Calculated properties

At the PBE level, Mg2GeO4 [P-3m1, no. 164] (+1% (0001) biaxial strain) shows an εs of 10.
At the PBE level, ZnSiO3 [R32, no. 155] (uniaxial strain ε = +1.2% along [0001]) (remark: doubtful) shows a hole eff. mass (directional harmonic avg.) of 1.329 m0.
At the PBE+D3(BJ) level, In2SeS [P-6m2] shows a C13 of 12.88 GPa, a C33 of 37.15 GPa, a C44 of 9.01 GPa and an isotropic Poisson ratio (VRH) of 0.276.
According to EAM (force field), B20 AlPt [P213, no. 198] has a lowest q = 0 optical phonon frequency ν_opt (minus sign if imaginary) of 46.69 cm-1.
When unstrained MnSi (P213) is measured, the volume is 11.84 Å³/atom (diffraction). According to PBE, FeSi-type MnSi (+2% (111) biaxial strain) has a mean atomic volume of 12 Å³ per atom.
According to LDA, ordered InAs0.5Sb0.5 [P-4m2, no. 115] has a ΔEf of -0.1 eV atom⁻¹.
According to LDA, HfSi2 [Fm-3m] (remark: doubtful: it includes the strain energy of another functional's geometry) has a relative energy E_rel (reference: Cmcm structure) of 954.5 meV per atom.
According to PBEsol, GaIn5As2P4 [P1, no. 1] (uniaxial strain ε = -2% along [010]) has a hole eff. mass (directional harmonic avg.) of 0.091 m0, a ΔE vs. the undeformed cell of 2.842 meV per atom and a tension-positive uniaxial stress of -1.761 GPa.
As measured, unstrained MnPSe3 (R-3) has a band gap of 2.29 eV (295 K, optical transmission). At the rev-vdW-DF2 level, MnPSe3 [C2/m] (on the lattice of MnPS3) (remark: doubtful: the gap is so narrow that the bands may be crossed or inverted) shows a computed band gap of 0.1 eV.
At the LAK level, GaAl3Sb2As2 [Fmm2, no. 42] (+1.6% (001) biaxial strain) shows a me* of 0.17 m0.
According to r²SCANh, GaIn2LuO6 [R3, no. 146] has a computed minimum vertical band gap of 4.025 eV.
According to PBE, cubic double perovskite InAgCs2Br6 has a ΔEf of -1.2 eV atom⁻¹.